Computed values

Compound	Space group	Case	Functional	Remark	Result	experimental value
TlTcO3	#221	-	r2SCAN	-	calculated Eg 0.0 eV	-
Y3CuGeSe7	#173	-	an optimally tuned hybrid with spin-orbit coupling	-	calculated Eg 2.2 eV	-
AgZnInTe3	Cm	-	perturbation theory (r2SCAN)	-	optical dielectric constant (AMSET input) 9.2	-
AgAl5S8(210) surface	#216	-	r2SCAN+rVV10	-	γ_surf 0.7 J/m²	-
2H-cuprous aluminate	#194	-	r2SCAN	-	r2SCAN Boltzmann-transport lattice thermal conductivity κl along the best-conducting direction at 300 K 78.49 W m⁻¹ K⁻¹; increase in κL from natural abundance to isotopically pure at 300 K in r2SCAN 1.59 %	-
LiMn2(PO4)(P2O7)	#5	-	r2SCAN	-	shear modulus 38 GPa; modulus of elasticity 97 GPa	-
BiScIn2S6	P21/m	no spin	r2SCAN+rVV10	-	bulk modulus B0 64 GPa	-
Sc3AsTe3(310) surface	#221	-	r2SCAN+rVV10	perhaps lowered by a distortion	γ_surf 0.6 J/m²	-
Li12Mg6Al	R-3	-	r2SCAN+rVV10	-	formation energy per atom 0.0 eV atom⁻¹	-
Tb6CoTe2	#26	-	r2SCAN+rVV10	4f moments left out	net magnetization 0.0 μB per atom	-
BaSrCoN2	#12	-	r2SCAN	-	largest atom-resolved magnetic moment 1.61 μ_B; magnetization 0.00 T; energy advantage of parallel spin alignment over the best alternative arrangement -163 meV per magnetic atom	-
ZrGeSi	#63	-	r2SCAN	-	αV/3 at 300 K (r2SCAN, full QHA) 9.9 10⁻⁶/K; percentage of the positive CTE contribution offset by negative-Grüneisen modes at 300 K (r2SCAN) 0.00 %	-
RbCuBr2	Cmcm	(131) surface	r2SCAN+rVV10	-	γ_surf 0.3 J/m²	-
Na3HfNbSi3O12	#9	-	HSE06	-	calculated Eg 4.7 eV	-
In3VO6	#206	-	r2SCAN+U	without LO-TO splitting	ω_max(Γ) 631 cm^-1	-
Ti3GeO8	#38	-	r2SCAN	-	density 4.69 g/cm3; energy above the lowest-energy combination of other phases 32 meV/atom; cohesive energy of the solid 6.31 eV atom⁻¹	-
Fe2Co3Al	#164	-	r2SCAN, for the best-conducting or the mean polarisation	above a zero of ε1 at 1.10 eV that is too damped to count	lowest plasmon energy ħω_p (highest-conductivity or averaged polarization) 17.06 eV	-
Cd3BeSe4	#215	-	r2SCAN	-	maximum thickness-mode coupling k_t² for longitudinal bulk acoustic waves 0.2 %; maximum longitudinal piezoelectric strain coefficient 2.2 pC/N; maximum longitudinal piezoelectric constant e33 0.12 C/m2; maximum effective transverse piezoelectric coefficient e31,f 0.11 C/m2; maximum longitudinal piezoelectric voltage coefficient 25.0 mV m/N; maximum piezoelectric energy-harvesting FOM (e31,f)²/(ε_0ε_r) 0.1 GPa	-
ZrRh	#63	-	r2SCAN	-	volume per atom 18 Å³ per atom	ZrRh (Pm-3m): volume 17.89 Å³/atom (diffraction)
V4AlSiC2	#187	-	r2SCAN	-	volume per atom 12 Å³ per atom	-
Hf2TaSi2	#127	-	r2SCAN	-	r2SCAN plasma frequency 3.74 eV; r2SCAN square-wire resistivity ρ (w = 8 nm, T = 300 K) 41.3 micro-ohm cm; phonon contribution to the resistivity at 77 K (Ziman formula, r2SCAN meta-GGA) 2.24 micro-ohm cm; Drude relaxation time at 300 K (r2SCAN) 22.4 fs; temperature coefficient of the phonon-limited resistivity at 300 K in r2SCAN 0.377 % per K; ratio of the largest to the smallest principal resistivity 1.18	-
TaNi5	#65	-	r2SCAN+rVV10	-	density 11.56 g/cm3; energy above the lowest-energy combination of other phases 29 meV/atom; cohesive energy of the solid 5.66 eV atom⁻¹; total DOS at the Fermi energy 0.72 per eV per atom	-
CaFe2Si2	I4/mmm	-	r2SCAN, with independent particles	-	film extinction coefficient at 193 nm 1.83; optical constant n of the film at a wavelength of 193 nm 1.79	-
YCu4Si3	P4/mmm	(101) surface	r2SCAN	-	WF 3.4 eV	-
LTT La2CoO4(111) surface	-	-	r2SCAN	-	γ_surf 1.0 J/m²	-
Nb2SbS2	#11	-	r2SCAN, from the Fermi surface	-	direction-averaged plasma frequency 2.35 eV	-
wurtzite-stannite Cu2HgSiS4	-	-	Boltzmann equation in the hybrid HSE06	-	ratio of coherences' conductivity κC to total lattice thermal conductivity at 300 K (Boltzmann equation, HSE06) 7.85 %; mean relative phonon linewidth at 300 K (HSE06) 4.4 %; average κL at 300 K (HSE06, BTE) 1.80 W m⁻¹ K⁻¹	-
MgHg12	#204	-	PBEsol	-	net magnetization 0.0 μB per atom	-
YPoSe	#63	-	r2SCAN+rVV10	-	net magnetization 0.0 μB per atom	-
In4AsP3	#38	temperature: 300	HSE06	-	lattice thermal cond. κ_latt ∥ c (T = 300 K, HSE06, Boltzmann eq.) 40.40 W m⁻¹ K⁻¹	-
BaHf(PO4)2	#12	-	r2SCAN	-	shear modulus 38 GPa; modulus of elasticity 95 GPa	-
Na3NiO3	#2	-	HSE06	-	calculated Eg 3.2 eV	-